{"compound": "zinc-blende gallium monoarsenide", "space_group": "F4̄3m, no. 216", "method": "MS-B86bl", "volume per atom [A^3/atom]": 24, "observed": "volume 22.59 Å³/atom (diffraction)"}
{"compound": "HfTaMo2", "space_group": "P4/mmm", "method": "hybrid DFT (HSE06)", "minimum optical phonon frequency ω_min at the Γ point (imaginary modes negative) [1/cm]": 81.25}
{"compound": "Mg2Ti2Pd", "space_group": "I4/mmm", "method": "OFR2", "ΔE_f [eV per atom]": -0.1}
{"compound": "As₂CdGeIn₂Sb₂", "space_group": "Fmm2, no. 42", "method": "DFT-PBEsol", "avg. distance from Sb to its 4 NNs [Å]": 2.745}
{"compound": "Cu₂Ga₂O₃S", "space_group": "Cm, no. 8", "method": "SevenNet-0 (machine-learned potential)", "ΔE_f [eV per atom]": -1.0}
{"compound": "Au₄ScZr₃", "space_group": "I4mm, no. 107", "method": "revTPSS", "DOS within ~0.4 eV of E_F [states/eV per atom]": 0.692}
{"compound": "AgIn₃La₂", "space_group": "P3m1, no. 156", "system": "at 6 GPa", "method": "DFT (r2SCAN)", "minimum optical phonon frequency ω_min at the Γ point (imaginary modes negative) [1/cm]": 85.93}
{"compound": "Al₂Pd", "space_group": "P6̄2m, no. 189", "method": "MEAM (force field)", "Θ_D (elastic) [K]": 363.5}
{"compound": "InAl2PAs2", "space_group": "I-4m2", "method": "PET-MAD-S 1.6 (machine-learned potential)", "Voigt–Reuss–Hill shear modulus [GPa]": 37.05, "E_Hill [GPa]": 93.82, "elastic tensor component C11 [GPa]": 123.2, "elastic tensor component C12 [GPa]": 27.41, "elastic tensor component C13 [GPa]": 50.13, "elastic tensor component C33 [GPa]": 99.95}
{"compound": "BGaIn₂P₄", "space_group": "Pm, no. 6", "method": "GW (G0W0 from HSE06)", "calculated minimum direct band gap [eV]": 1.328}
{"compound": "rubidium tellurate", "space_group": "I4/mmm, no. 139", "method": "mBEEF", "volume per atom [A^3/atom]": 16}
{"compound": "Rb2PdHg2Cl8", "space_group": "C2/m", "method": "mBEEF", "volume per atom [A^3/atom]": 31, "observed": "volume 27.85 Å³/atom (diffraction)"}
{"compound": "InGa3Al3Sb7", "space_group": "R3m", "method": "PET-OMAD-S (machine-learned potential)", "elastic tensor component C44 [GPa]": 22.68, "Poisson's ratio (Voigt–Reuss–Hill average)": 0.269, "Vickers hardness H_V from an empirical formula [GPa]": 3.897, "longitudinal sound velocity v_l (polycrystalline) [km s⁻¹]": 4.027, "S-wave velocity of the polycrystalline material [km s⁻¹]": 2.264, "Θ_D (elastic) [K]": 242.4}
{"compound": "ordered ZnS₀.₅Se₀.₅", "space_group": "P4̄m2, no. 115", "method": "MACE-MPA-0+D3(BJ) (machine-learned potential)", "total energy with respect to the R3m structure [meV/atom]": -1.67}
{"compound": "Al₂CoNi", "space_group": "P4/mmm, no. 123", "method": "OFR2", "volume per atom [A^3/atom]": 12}
{"compound": "Ca₃Hf₂O₉Zr", "space_group": "Cmmm, no. 65", "method": "AK13", "remark": "doubtful", "direction-averaged hole mass m_h (harmonic mean) [m_e]": 1.611}
{"compound": "GaAlBi2", "space_group": "R3m", "method": "hybrid DFT (HSE06)", "volume per atom [A^3/atom]": 32}
{"compound": "NiPt", "space_group": "R3̄m, no. 166", "system": "+1% biaxial strain in the (11-20) plane", "method": "optB86b-vdW", "net spin moment [μ_B/atom]": 0.5, "observed": "unstrained Ni0.5Pt0.5 (alloy, Fm-3m): saturation moment per atom 0.22 μB (average moment per atom)"}
{"compound": "Mn₃Nb₂Sc", "space_group": "P4/mmm, no. 123", "method": "MACE-MPA-0 (machine-learned potential)", "volume per atom [A^3/atom]": 15}
{"compound": "AgAlCu₂S₄", "space_group": "I4̄2m, no. 121", "method": "PET-OMat-S (machine-learned potential)", "Voigt–Reuss–Hill shear modulus [GPa]": 16.36, "E_Hill [GPa]": 45.71, "elastic tensor component C11 [GPa]": 89.28, "elastic tensor component C12 [GPa]": 73.25, "elastic tensor component C13 [GPa]": 65.40, "elastic tensor component C33 [GPa]": 82.86}
{"compound": "AgBSe₂", "space_group": "I4̄2d, no. 122", "method": "SevenNet-l3i5 (machine-learned potential)", "volume per atom [A^3/atom]": 20}
{"compound": "FH₂K₃", "space_group": "I4/mmm, no. 139", "method": "hybrid DFT (HSE06)", "ΔE_f [eV per atom]": -1.1}
{"compound": "AgGaMgSSe₂", "space_group": "P1, no. 1", "method": "DFT-PBEsol", "Voigt–Reuss–Hill shear modulus [GPa]": 16.22, "E_Hill [GPa]": 44.46, "frequency of the highest optical mode at Γ in the computed cell [1/cm]": 373.2, "energy relative to the composition-weighted average of MgAgGaSe₃ and MgAgGaS₃ in their Cm forms [meV/atom]": -4.531, "Poisson's ratio (Voigt–Reuss–Hill average)": 0.371, "longitudinal sound velocity v_l (polycrystalline) [km s⁻¹]": 4.160}
{"compound": "GeSi₂Ti₂", "space_group": "Immm, no. 71", "system": "on the lattice of Ti2PtSi2", "method": "PBEsol+DMFT", "largest paramagnetic-state d-shell local moment at long times [μ_B]": 0.137, "largest equal-time local magnetic moment of any d shell [μ_B]": 1.654, "quasiparticle mass renormalisation": 1.161}
{"compound": "ordered Cs₀.₂₅Rb₀.₅K₀.₂₅H", "space_group": "P4/mmm, no. 123", "method": "r2SCAN+D3(BJ)", "ΔE_f [eV per atom]": -0.3}
{"compound": "S₂Se₄Ti₂Zr", "space_group": "C2, no. 5", "method": "rVV10", "mass density [g/cm3]": 4.586, "average nearest-neighbor distance ⟨d_NN⟩ [Å]": 2.531, "a-axis length [Å]": 6.270, "lattice parameter b [Å]": 10.88, "unit-cell parameter c [Å]": 6.019, "β (conventional cell) [°]": 91.01}
{"compound": "BiCs₂Mg₂P", "space_group": "P4mm, no. 99", "method": "PET-MAD-S 1.6 (machine-learned potential)", "remark": "without LO-TO splitting", "ω_max(Γ) [1/cm]": 285}
{"compound": "dihafnium sulfide", "space_group": "P6₃/mmc, no. 194", "system": "-1.2% uniaxial strain along [11-20]", "method": "optPBE-vdW", "E_strain [meV/atom]": 1.380, "longitudinal stress in uniaxial tension (+) or compression (−) [GPa]": -1.834}
{"compound": "ordered Hf₀.₂₅Zr₀.₇₅Se₁.₅Te₀.₅", "space_group": "P3m1, no. 156", "system": "+1.5% biaxial strain in the (0001) plane", "method": "HSE06+D3(BJ)", "volume per atom [A^3/atom]": 25}
{"compound": "Bi₇Sb", "space_group": "R3m, no. 160", "method": "DFT (LDA)", "volume per atom [A^3/atom]": 34}
{"compound": "NbCuNi6", "space_group": "Cmmm", "method": "hybrid DFT (HSE06)", "incompressibility [GPa]": 205}
{"compound": "C₃Ta₂TiW", "space_group": "R3m, no. 160", "method": "PBEsol+DMFT", "largest paramagnetic-state d-shell local moment at long times [μ_B]": 0.000, "largest equal-time local magnetic moment of any d shell [μ_B]": 1.504, "quasiparticle mass renormalisation": 1.012}